Compound; Symmetry; Method; Remark; Result; experiment
filled skutterudite Fe4CaSb12; -; BEEF-vdW; -; lattice constant a 9.270 Å; a = 9.171 Å (skutterudite)
spinel cobalt(II) chromite; -; revPBE; of the electrons alone, at long wavelengths; "refractive index 3.27; birefringence 0.000"; -
BiTeI (bismuth tellurium iodide); P3m1, No. 156; HSE06; -; electronic permittivity 8.79; electronic permittivity 19 (in the basal plane)
GaSm4SbS9; Aea2, No. 41; HSE06; -; "lattice constant a 13.662 Å; lattice constant b 14.050 Å; lattice constant c 14.349 Å"; a = 13.64, b = 13.983, c = 14.166 Å (293 K, diffraction, on the paper's own axes)